Calculated properties

Zr2TaGe6 (space group C222, orthorhombic)
functional: PBEsol
volume: 17 A^3/atom

AgGa2AsS2 (space group F222, orthorhombic)
functional: WC
volume: 22 A^3/atom

Sc2ZrPd3 (space group P4/mmm, tetragonal)
functional: PET-OMAD-S (machine-learned potential)
volume: 18 A^3/atom

Sc3As2S (space group Immm, orthorhombic)
functional: PBEsol
volume: 19 A^3/atom

W2Ru2CuNi3 (space group Fmmm)
functional: r2SCAN
volume: 13 A^3/atom

RbKIn2Sb2H2 (space group Pm)
functional: r2SCAN
volume: 30 A^3/atom

stannite Cu2ZnGeSe4
functional: PBEsol
volume: 22 A^3/atom
experiment: volume 21.73 Å³/atom (diffraction)

Sc8P2TeSeS4 (space group C2/m, monoclinic)
functional: PET-MAD-S 1.6 (machine-learned potential)
volume: 19 A^3/atom

CdZn2Se3 (space group P31m)
functional: r2SCAN
volume: 25 A^3/atom

ZnSiAsP (space group I2_12_12_1, orthorhombic)
functional: HSE06
volume: 20 A^3/atom

Pt6SnPb (space group P4/mmm, tetragonal)
functional: PBEsol
volume: 16 A^3/atom

HfTaSSe3 (space group Pm, monoclinic)
functional: r²SCAN+D3(BJ)
volume: 23 A^3/atom